Calculated properties

When PtS2 [#164] is calculated with PET-OMat-S+D3(BJ) (machine-learned potential), the volume is 17.2 Å³ per atom. When it is measured, the volume is 18.26 Å³/atom (diffraction).